1. Li2PtGa (space group F-43m): DFT-PBE (remark: doubtful: it includes the strain energy of another functional's geometry) formation energy from the elements -0.65 eV atom⁻¹
2. GdFe2Ge2 (space group No. 139): MACE-MPA-0 (machine-learned potential) (remark: doubtful: it relaxed to a cell whose proportions differ from the given one's by over 8%) bulk modulus B$_{0}$ 96 GPa
3. B1 zinc oxide (001), 8.5 Å slab: PBE0@PBE calculated minimum direct band gap 4.493 eV; vs expt.: bulk ZnO (P63mc): band gap = 3.2 eV (bulk)
4. CoFeB (space group Ima2), neutral point defect Co$_\text{Fe}$, +1.5% biaxial strain in the (001) plane ({100} in the parent tetragonal cell), 24-atom supercell, referenced to the pure elements: DFT-PBEsol ΔE$_{f}$ 0.22 eV
5. Ga$_{4}$P$_{3}$N (space group Amm2), neutral point defect V$_\text{N}$, 32-atom host supercell, chemical potentials taken from the elemental phases: DFT (LDA) ΔE$_{f}$ 2.28 eV
6. Ba3Si6N2O12 (space group P-3): WC (remark: doubtful: it includes the strain energy of another functional's geometry) formation energy from the elements -2.79 eV atom⁻¹
7. Sn$_{3}$ZrS$_{8}$ (space group P2/m): MACE-MPA-0+D3(BJ) (machine-learned potential) atomic volume 22.2 A^3/atom
8. Mn$_{3}$Ge (111) (space group Pm$\bar{3}$m), 6.2 Å slab: DFT-PBEsol (remark: doubtful) magnetization M 1.29 Bohr magnetons per atom
9. SnSi$_{2}$O$_{6}$ (space group C222): DFT-PBE (remark: doubtful: it includes the strain energy of another functional's geometry) mixing enthalpy with respect to P6422 SiO$_{2}$ and P6422 SnO$_{2}$ 3.882 meV atom⁻¹
10. hexagonal gadolinium oxide (0001) (space group P$\bar{3}$m1), 17.5 Å slab: DFT-r2SCAN (remark: doubtful: it includes the strain energy of another functional's geometry) surface energy per unit area 0.88 J/m^2
11. Mo$_{2}$W (001) (space group Fmmm), 13.5 Å slab: DFT-PBE work function 4.50 eV
12. cubic SrSnO3 (space group Pm-3m): B3LYP calculated VBM–CBM gap 2.84 eV; vs expt.: SrSnO3 (Pnma): band gap = 3.9 eV (powder, 295 K, UV-Vis-NIR reflectance)
13. Ga4As3Sb (space group R3m), Sn substituting for Ga (site 2 of 4), 25% Sn: DFT-PBE cell parameter a 4.196 Å, c 43.15 Å, mean distance between the dopant and its 4 nearest neighbours 2.840 Å, relative change in mean atomic volume 8.324 %
14. hexagonal perovskite rubidium nickel chloride, neutral point defect V$_\text{Rb}$, calculated in a cell of 30 atoms: DFT-PBEsol average outward movement of the atoms coordinating the defect site 0.036 Å, maximum host-atom displacement Δr$_{max}$ 0.063 Å
15. CoFe$_{4}$ (001) (space group I4/mmm), 7.1 Å slab: AM05 density of states N(E) averaged over approximately E$_{F}$ ± 0.2 eV 1.217 states/eV per atom, spin polarization P close to the Fermi level -74.48 %, largest atomic spin magnetic moment 3.052 μB
16. iridium oxide (space group P4$_{2}$/mnm), point defect Sb$_\text{Ir}$, 1 out of 8: DFT-PBEsol density of states N(E) averaged over approximately E$_{F}$ ± 0.4 eV 0.423 states/eV per atom
17. Ga2TaNbO8 (space group I-42d): MACE-MPA-0 (machine-learned potential) polycrystalline shear modulus in the Voigt-Reuss-Hill approximation 53.26 GPa, Young's modulus E in the Hill approximation 144.7 GPa, frequency of the highest optical mode at Γ in the computed cell 884.8 cm-1, mixing enthalpy with respect to I$\bar{4}$m2 GaNbO$_{4}$ and I$\bar{4}$m2 GaTaO$_{4}$ 0.448 meV atom⁻¹
18. Hf2S3Se (space group Cm), sheet, 2 layers: r2SCAN+D3(BJ)+SOC ionization potential (IP) 6.26 eV
19. Sb$_{8}$Se$_{6}$Te$_{5}$S, two-dimensional (2D) nanosheet: DFT-HSE06 (remark: doubtful) ionization potential (IP) 4.80 eV
20. Al$_{2}$GaBP$_{4}$ (space group Pm): DFT-PBE formation energy from the elements -0.37 eV atom⁻¹
21. low cristobalite (silica), (100) surface plane, 5.0 Å slab: PBE+D3(BJ) EA 2.77 eV; vs expt.: SiO2 (amorphous): electron affinity = 0.9 eV (298 K)
22. Sn$_{5}$Ba (11$\bar{2}$0) (space group P6/mmm), 8.0 Å slab: DFT (LDA) work function 3.87 eV
23. ordered PbS$_{0.5}$Se$_{0.5}$ (100) (space group P4/nmm), 8.6 Å slab: DFT-PBEsol ionization potential (IP) 4.56 eV
24. Mo$_{4}$W$_{3}$ (001) (space group C2/m), 15.7 Å slab: DFT-PBE surface energy per unit area 3.16 J/m^2